Computed values

Compound & Space group & System & Method & Remark & Result & measured \\
\hline
Li4Hg2SiGeO8 & Pm & - & MACE-MPA-0 (machine-learned potential) & - & volume per atom 12.2 Å^3/atom & - \\
wurtzite InN & P63mc & -0.75% biaxial strain in the (0001) plane & DFT-PBEsol & - & lattice parameter along the a axis 3.505 Å; c 5.737 Å; theoretical density 7.011 g/cm^3; average nearest-neighbour interatomic distance 2.145 Å; shortest N–neighbor distance in the first coordination shell 2.145 Å; maximum first-shell N–neighbour separation r_max 2.157 Å & unstrained InN (wurtzite, P63mc): a = 3.54, c = 5.71 Å, density = 6810 kg/m³ (300 K) \\
face-centered cubic Rh & - & - & DFT-PBEsol & doubtful & average nearest-neighbour interatomic distance 2.672 Å; average of the 12 shortest interatomic distances from the Rh site 2.672 Å & - \\
V2O5 & R-3m & - & PBE0 & - & computed minimum direct band gap 4.084 eV & V2O5 (Pmmn): smallest direct gap = 2.3 eV (powder, diffuse reflectance) \\
Cs2RbTaO8 & I-42m & - & DFT-PBE & doubtful: it includes the strain energy of another functional's geometry & heat of formation -1.37 eV atom⁻¹ & - \\
HfCo4As2 & Pmn21 & - & DFT-PBE & - & total magnetic moment per atom 0.00 μB/atom & - \\
LaNbO4 & P-4m2 & on the lattice of LuNbO4 & B3LYP & - & computed E_gap 2.89 eV & unstrained LaNbO4 (monoclinic fergusonite, C2/c): band gap = 4.35 eV (powder, UV-vis diffuse reflectance) \\
PbSn & I-4m2 & - & DFT-PBE & - & average DOS within approximately ±0.2 eV of the Fermi level 0.584 states/eV per atom; average electron speed at the Fermi level 11.53 10⁵ m/s & - \\
Ga2BiSb3Te9 & - & two-dimensional crystal & MACE-MPA-0 (machine-learned potential) & - & heat of formation -0.17 eV atom⁻¹ & - \\
LaBi & Fm-3m & - & r2SCAN+rVV10 & - & average DOS within approximately ±0.2 eV of the Fermi level 0.093 states/eV per atom & - \\
β-pyrochlore RbOs2O6 & - & lattice parameters set to KOs2O6 values & DFT-PBEsol & - & average nearest-neighbour interatomic distance 2.032 Å; average of the 6 shortest interatomic distances from the Rb site 3.122 Å & - \\
WSnTe4 & P3m1 & - & r2SCAN+rVV10 & - & volume per atom 29.4 Å^3/atom & - \\